Simulation summary

Calculations on alpha-Bi<sub>2</sub>Pd (initial space group C2/m) with r²SCAN+D3(BJ) yield a volume of 25.1 Å³/atom. When it is measured, the volume is 24.95 Å³/atom (diffraction).
Calculations on the Ag-Cu-Al compound AgCuAl<sub>2</sub> in P-6m2 with PET-OMat-S (machine-learned potential) yield a formation energy per atom of -0.09 eV/atom.
Calculations on zirconium titanium silicide (ZrTiSi<sub>2</sub>) in P2<sub>1</sub>/m ((100) plane strained biaxially by -4.5%, remaining dimensions unchanged) with DFT-PBE yield a computed energy band gap of 0.00 eV.
With DFT-r2SCAN, we obtain for the Li-Co-Al compound LiCoAl<sub>2</sub> in Fm-3m a computed energy band gap of 0.00 eV.